crystal; space group; system; method; remark; result; measured
Y2Hf2N3(010) surface; No. 12; 8.4-Å-thick slab; DFT (PBEsol); -; surface formation energy 2.05 J m-2; -
CaLa2ZrO6; No. 14; -; r2SCAN+D3(BJ)-ATM; -; E_f -3.70 eV atom⁻¹; -
BaBi2B2O7; No. 155; -; PBEsol+D3(BJ); -; calculated energy gap 1.99 eV; -
NiAuSn6; No. 148; -; PET-OMat-S (machine-learned potential); -; E_f -0.09 eV atom⁻¹; -
La3Mn2Sb3O14; No. 166; point defect Ge_{Sb}, 1 of 6 replaced; r2SCAN meta-GGA; -; "lattice parameter along the a axis 7.502 Å; lattice constant c 17.69 Å; mean dopant-site bond length (CN = 6) 1.932 Å; ΔV/V (per-atom volumes) -2.463 %"; -
CoNiCu2; R3m; (11-20) surface, 5.0 Å film; HISS; -; "N(E) within ~0.2 eV of EF 0.293 states/eV per atom; spin polarisation of the electronic states near the Fermi level 20.21 %; maximum spin magnetic moment on a single atom 1.972 Bohr magnetons"; -
FeMoO4Cl; No. 129; 2D slab, 2 monolayers; PBEsol+DMFT; not the ground state; "largest persistent d-electron local moment in the paramagnet 4.645 Bohr magnetons; maximum instantaneous local moment of a d shell 4.681 Bohr magnetons"; -
TaNbVW; -; film, in (110) orientation,, thickness ~11 Å, Hf replacing the outermost Nb atoms; rev-vdW-DF2; -; calculated energy gap 0.00 eV; -
Fe4PdNi5(110) surface; No. 47; 8.2-Å-thick slab; DFT (PBEsol); -; "N(E) within ~0.2 eV of EF 0.971 states/eV per atom; spin polarisation of the electronic states near the Fermi level -59.77 %; maximum spin magnetic moment on a single atom 2.915 Bohr magnetons"; -
W6AgRh17; No. 5; -; r2SCAN meta-GGA; -; "lattice parameter along the a axis 10.31 Å; length of lattice vector b 9.461 Å; lattice constant c 7.015 Å"; -
L12-ordered CoPt3; -; -; DFT-LDA; -; "N(E) within ~0.4 eV of EF 1.358 states/eV per atom; spin polarisation of the electronic states near the Fermi level -42.81 %; maximum spin magnetic moment on a single atom 1.932 Bohr magnetons"; ordered moment = 1.64 μB (for Co, polarized neutron diffraction)
Ta5Pt(100) surface; No. 12; 14.4-Å-thick slab; HSE06 hybrid DFT; -; N(E) within ~0.2 eV of EF 0.665 states/eV per atom; -
Cu2ZnCl4; No. 121; -; DFT (PBEsol); -; "harmonic mean of the directional hole effective masses 1.529 m₀; GH 10.10 GPa; E_Hill 26.61 GPa; elastic stiffness coefficient c11 30.92 GPa; elastic stiffness coefficient c12 18.54 GPa"; -
TmS; Fm-3m; (001) surface, 5.5 Å film; r2SCAN meta-GGA; -; "spin polarisation of the electronic states near the Fermi level -88.34 %; maximum spin magnetic moment on a single atom 1.345 Bohr magnetons"; -
In2AlN3; No. 164; -; HISS; -; calculated energy gap 3.06 eV; -
Mg2CdZn2Se5; No. 1; neutral point defect V_{Se} (next to 4 Mg), supercell size: 30 atoms; DFT (PBEsol); -; "mean outward relaxation of the nearest neighbours around the defect -0.290 Å; maximum displacement of a host atom from its unrelaxed position 0.331 Å"; -
TiTaRuAl5; No. 123; neutral point defect H_{i}, supercell size: 32 atoms; DFT-LDA; -; N(E) within ~0.4 eV of EF 0.614 states/eV per atom; -
Ga3Al2N3P2(11-20) surface; No. 160; 5.1-Å-thick slab; HSE06 hybrid DFT; -; conduction band minimum below the vacuum level 3.91 eV; -
Al2Si2P3Br3; No. 157; -; DFT-LDA; doubtful: it includes the strain energy of another functional's geometry; E_f -0.45 eV atom⁻¹; -
BaInSb; Pnma; Si substituting for Sb, 1 in 8; r2SCAN+D3(BJ)-ATM+SOC; doubtful: it includes the strain energy of another functional's geometry; energy of substitution 1.47 eV; -
Be2Re; -; (10-10) film, about 11 Å thick, with Hf for the outermost Be; DFT (PBEsol); -; work function 3.81 eV; -
Cd2Ge2P3As; No. 5; -; DFT (PBEsol); -; Debye temperature from elastic constants 312.1 K; -
rhombohedral barium bismuthate; -; point defect Mn_{Bi} (site 2 of 2), 1 of 6 replaced; PBEsol+DMFT; -; "largest persistent d-electron local moment in the paramagnet 3.200 Bohr magnetons; maximum instantaneous local moment of a d shell 3.404 Bohr magnetons"; -
In5GaTeSe5; No. 8; 2D slab, 2 monolayers; HSE06+D3; doubtful; conduction band minimum below the vacuum level 4.17 eV; -